Simulation summary

r2SCAN+rVV10 run on Ir2CoS5 (space group P-1) finished: maximum local moment m_max = 0.41 μB, magnetisation μ_0M = 0.09 T, magnitude of the spin polarisation P at the Fermi energy = 87 %, energy of the lowest non-ferromagnetic order relative to the ferromagnetic state = 7 meV per magnetic atom
r2SCAN+rVV10 run on InKSe2 (space group I4/mcm) finished: average volume per atom = 27.9 A^3/atom; vs experimental value: InKSe2 (C2/c): volume 31.17 Å³/atom (diffraction)
r2SCAN meta-GGA run on Co3La4GeC3 (space group Pm-3n) finished: shear modulus = 44 GPa, Young's modulus E = 116 GPa
PET-MAD, harmonic, on a structure that the potential relaxed and DFT didn't run on ZrCa3O5 (space group C2/m) finished: minimum optical mode frequency at Γ from a machine-learning force field (MLFF, imaginary modes negative) = 82 cm^-1, highest Γ-point phonon frequency without LO-TO splitting (machine-learning potential) = 619 cm^-1, lowest cell-doubling zone-boundary phonon frequency (MLIP, imaginary modes shown as negative) = 48 cm^-1, most negative phonon frequency (MLIP, 0 if no imaginary modes) = 0 cm^-1, MLIP maximum phonon frequency = 658 cm^-1, average phonon frequency from a machine-learning interatomic potential = 318 cm^-1
r2SCAN+U run on AlFe2O4 (space group C2/c) finished: ρ = 4.67 g/cc, decomposition energy (negative if stable) = 18 meV per atom
r2SCAN meta-GGA run on inverse spinel magnesium gallate (space group Imma) finished: ρ = 5.35 g/cc, energy of cohesion = 5.07 eV atom⁻¹; vs experimental value: MgGa2O4 (spinel, Fd-3m): density 5.317 g/cm³ (single crystal, X-ray density)
r2SCAN+rVV10 run on NbAgSiS4 (space group P4_122) (remark: the magnetic order is undecided) finished: maximum local moment m_max = 0.21 μB, magnetisation μ_0M = 0.00 T, magnitude of the spin polarisation P at the Fermi energy = 0.00 %, energy of the lowest non-ferromagnetic order relative to the ferromagnetic state = -1 meV per magnetic atom
r2SCAN+rVV10 run on Be4ZnTe5 (space group P2_1) finished: ρ = 5.24 g/cc, decomposition energy (negative if stable) = 11 meV per atom, energy of cohesion = 3.44 eV atom⁻¹
r2SCAN meta-GGA run on TiZr2InN5 (space group Cmcm) finished: total magnetic moment per atom = 0.00 μB per atom
Slack's formula on r2SCAN's elastic constants run on BaAgAs (space group P63/mmc) finished: κ_L (Slack, 300 K) = 7.5 W m⁻¹ K⁻¹
RPBE run on D03 GaFe3 (space group Fm-3m), compare: structure finished: RPBE equilibrium volume = 12.41 A^3/atom, RPBE enthalpy of formation ΔH_f at 0 K = -0.077 eV atom⁻¹, maximum atomic moment m_max at the RPBE level = 2.47 μB; vs experimental value: GaFe3 (Pm-3m): volume 12.67 Å³/atom (diffraction)
r2SCAN meta-GGA run on CrAg2Si (space group P4mm) finished: maximum local moment m_max = 3.17 μB, magnetisation μ_0M = 0.04 T, magnitude of the spin polarisation P at the Fermi energy = 6 %
r2SCAN+U run on Sr2CuP2O8 (space group C2/m) finished: bulk modulus B = 74 GPa
r2SCAN meta-GGA run on Ti4MoN4 (space group I4/m) finished: shear modulus = 177 GPa, Young's modulus E = 436 GPa
r2SCAN meta-GGA run on GaFe2Mn2Ge (space group P3m1), (0001) surface plane finished: γ_surf = 1.32 J/m^2
r2SCAN+U+rVV10 run on BiCrGeO5 (space group Pnnm) finished: ρ = 7.26 g/cc, decomposition energy (negative if stable) = 118 meV per atom
r2SCAN meta-GGA run on SrTa3Au (space group P4/nmm) finished: ρ = 11.99 g/cc, decomposition energy (negative if stable) = 322 meV per atom, energy of cohesion = 5.83 eV atom⁻¹, electronic density of states at the Fermi level N(E_F) = 0.99 per eV per atom
r2SCAN+rVV10 run on RhGa2CuS5 (space group P1) finished: total magnetic moment per atom = 0.00 μB per atom
a fit to the RPA's screening (on r2SCAN's bands) run on Ga2O3 (space group Pbcn) finished: range-separation parameter μ = 1.49 Å⁻¹
r2SCAN meta-GGA run on BeZn2O3 (space group Cmc2_1) finished: total magnetic moment per atom = 0.00 μB per atom
r2SCAN meta-GGA run on BaGeO2(SO4) (space group P-1) finished: formation energy from the elements = -2.16 eV atom⁻¹
r2SCAN+rVV10 run on Nb7S9 (space group R3) finished: V_avg (vs. Li, lower cutoff 0.05 V) = 1.12 V, Li storage capacity down to 0.05 V = 514 mAh/g, volume expansion on discharge to 0.05 V vs. Li metal = 94 %
r2SCAN+rVV10 run on MoGaYO6 (space group P2_1/c) finished: total magnetic moment per atom = 0.00 μB per atom
r2SCAN meta-GGA run on SiB10P10 (space group I41md) finished: formation energy from the elements = -0.43 eV atom⁻¹
r2SCAN meta-GGA run on InTiSrSi2 (space group P2_1/m) finished: ρ = 4.70 g/cc, decomposition energy (negative if stable) = 70 meV per atom, energy of cohesion = 4.21 eV atom⁻¹, electronic density of states at the Fermi level N(E_F) = 0.27 per eV per atom
a photovoltaic cell's simulation (drift-diffusion, with HSE06's gap and AMSET on r2SCAN's bands) run on In2ZnP2Te (space group Pmn2_1) finished: power conversion efficiency (PCE) under sunlight = 18.7 %, fill factor under solar illumination = 79 %, short-circuit photocurrent normalised to incident solar power = 306 mA/W, Voc (solar illumination) = 0.78 V
r2SCAN meta-GGA run on stannite silver zinc tin sulfide finished: calculated energy band gap = 0.67 eV
r2SCAN meta-GGA run on Al2CoFe (space group P4/mmm), (1 0 1) surface plane finished: workfunction = 4.13 eV
r2SCAN meta-GGA run on Cr2SrLi2Se5 (space group P1) finished: average volume per atom = 21.4 A^3/atom
r2SCAN meta-GGA run on Al3Si (space group Pmma) finished: ρ = 2.65 g/cc, decomposition energy (negative if stable) = 40 meV per atom, energy of cohesion = 3.82 eV atom⁻¹, electronic density of states at the Fermi level N(E_F) = 0.29 per eV per atom
r2SCAN meta-GGA run on Tc2MgLi2O6 (space group P2_1) finished: total magnetic moment per atom = 0.00 μB per atom
r2SCAN+U run on iron(II) oxide (space group P2_1/c) finished: average volume per atom = 11.7 A^3/atom; vs experimental value: FeO (R-3m): volume 10.07 Å³/atom (8 K, diffraction)